Computed values

Within DFT (r2SCAN), ErEuCe3N5 (space group Cm, no. 8) is found to have an atomic volume of 15.9 Å^3/atom.
Within r²SCAN+rVV10, Al3CO2 (space group Imm2, no. 44) is found to have an atomic volume of 12.3 Å^3/atom.
AlSiNSeF2 (space group Pm, no. 6) was studied in r²SCAN+rVV10, where its atomic volume equals 15.1 Å^3/atom.
Within r²SCAN+rVV10, NbCrYO7 (space group P-1, no. 2) is found to have an atomic volume of 14.9 Å^3/atom.
Cr2VAs3 (space group P63/mcm, no. 193) was studied in DFT (r2SCAN), where its atomic volume equals 16.7 Å^3/atom.
Within DFT (r2SCAN), Al2InMn (space group P4/nmm, no. 129) is found to have an atomic volume of 17.6 Å^3/atom.
CrTaTi (space group Cmcm, no. 63) was studied in DFT (r2SCAN), where its atomic volume equals 15.7 Å^3/atom.
Within r²SCAN+rVV10, SbSeS (space group C2/m, no. 12) (no spin) is found to have an atomic volume of 25.1 Å^3/atom.
Within DFT (r2SCAN), wurtzite BeO (space group P63mc, no. 186) is found to have an atomic volume of 6.8 Å^3/atom. In the lab, it shows a volume of 6.90 Å³/atom (diffraction).
WMnSrO6 (space group P312, no. 149) was studied in r²SCAN+U, where its atomic volume equals 13.3 Å^3/atom.
HgKP (space group P63/mmc, no. 194) was studied in r²SCAN+rVV10, where its atomic volume equals 26.9 Å^3/atom.
Al2HfNd (space group R-3m, no. 166) was studied in DFT (r2SCAN), where its atomic volume equals 21.8 Å^3/atom.